r2SCAN meta-GGA gives YRh₃B₂ (P6/mmm, no. 191) a room-temperature resistivity of 31.0 μΩ cm.

In the lab, unstrained TiN (Fm-3m) shows a resistivity of 25 μΩ cm (bulk). r2SCAN meta-GGA gives rock-salt titanium nitride (Fm3̄m, no. 225) (+3.6% shear strain between [001] and [110]) a room-temperature resistivity of 16.6 μΩ cm.

r2SCAN meta-GGA predicts that YPdAl2 (Cmcm) has a room-temperature resistivity of 27.5 μΩ cm.

GGA-PBEsol gives Ta₃B₄ (Immm, no. 71) a room-temperature resistivity of 9.0 μΩ cm.

GGA-PBEsol gives W₃N₂ (R3̄c, no. 167) a room-temperature resistivity of 74.8 μΩ cm.

GGA-PBEsol predicts that TiIn (Pmma) has a room-temperature resistivity of 36.3 μΩ cm.

r2SCAN meta-GGA gives Sc2TeSe (P-6m2) (+4.5% uniaxial strain along [0001], other dimensions held) a room-temperature resistivity of 65.1 μΩ cm.

r2SCAN meta-GGA gives MoAl (Fd3̄m, no. 227) a room-temperature resistivity of 19.3 μΩ cm.

GGA-PBEsol predicts that La2RhGe (Amm2) (remark: doubtful) has a room-temperature resistivity of 214.1 μΩ cm.

r2SCAN meta-GGA gives ordered Ba₀.₅Sr₀.₅PdGa (P3̄m1, no. 164) a room-temperature resistivity of 37.5 μΩ cm.

GGA-PBEsol predicts that Si₄C₃Ge (P4̄3m, no. 215) (-3% biaxial strain in the (001) plane) has a room-temperature resistivity of 37.5 μΩ cm.

GGA-PBEsol gives Sr₂RhZn (R3m, no. 160) a room-temperature resistivity of 18.9 μΩ cm.

r2SCAN meta-GGA predicts that Ru2Cu (I4/mmm) has a room-temperature resistivity of 7.2 μΩ cm.

r2SCAN meta-GGA predicts that MgCuAl (Cmcm, no. 63) has a room-temperature resistivity of 8.1 μΩ cm.

GGA-PBEsol gives ordered TiPdCuIn₀.₅Al₀.₅ (P4̄m2, no. 115) a room-temperature resistivity of 44.3 μΩ cm.

As measured, unstrained Hf2Ge (I4/mcm) has a resistivity of 40 μΩ cm (polycrystal, 293 K, four-probe). GGA-PBEsol predicts that Hf₂Ge (I4/mcm, no. 140) (+3% uniaxial strain along [100]) has a room-temperature resistivity of 24.5 μΩ cm.